Simulation summary

When AgGdGe [#189] (+1.6% (0001) biaxial strain) is calculated with PBEsol, the strain normal to the (0001) plane is -1.474 %.
When HfVN2 [P-6m2] is calculated with PBE (remark: doubtful), the mean Fermi velocity is 3.283 10⁵ m/s.
We ran r2SCAN on cubic cesium calcium bromide and found that its density is 3.673 g/cm³, its mean distance to the nearest neighbour is 3.094 Å, its lattice constant a is 5.714 Å and its mean distance from the Ca site to its 6 nearest neighbours is 2.857 Å. Experimentally, CsCaBr3 (Pm-3m) has a = 5.69 Å. Experimentally, CsCaBr3 (Pm-3m) has a density of 3.72 g/cm³ (Eu2+-doped).
We ran PBEsol on ordered CdSe0.5Te0.5 [#160] (+1.5% (0001) biaxial strain) (remark: without LO-TO splitting) and found that its highest zone-center phonon frequency is 173 cm-1.
When TiN (titanium nitride) (uniaxially strained by +3% along [001]) is calculated with r2SCAN, the density of states within about 0.2 eV of the Fermi level is 0.422 states/eV per atom, the mean Fermi velocity is 7.060 10⁵ m/s, the energy relative to the unstrained cell is 12.16 meV/atom and the uniaxial stress, positive in tension is 14.03 GPa.
When PtCrS4 [#10] ((100) plane strained biaxially by +3%, remaining dimensions unchanged) is calculated with rVV10, the net magnetic moment is 0.41 μB/atom.
When FePt3Ni2 [P2/m] (-0.8% biaxial strain in the (001) plane) is calculated with EAM (force field), the volume is 12.6 Å³/atom.
We ran LAK on Hf2NTe [Pmm2] (remark: doubtful: it includes the strain energy of another functional's geometry) and found that its formation energy is -0.64 eV/atom.